Simulation summary

When VAuBeO4 (I-4) is calculated with DFT (PBEsol) (remark: without LO-TO splitting), the ω_max(Γ) is 848 cm^-1. When Ba5SSe4 (Immm) is calculated with DD-RSH-CAM, the theoretical band gap is 3.46 eV. When BiGa2Rh4V4Sb (I-4) is calculated with PET-MAD-S 1.6 (machine-learned potential), the bulk elastic modulus is 152 GPa. When InAgTe2 (P3m1) is calculated with DFT (PBEsol), the volume is 33.2 A^3/atom. When InAgTe2 (I-42d) is measured, the volume is 33.02 Å³/atom (diffraction).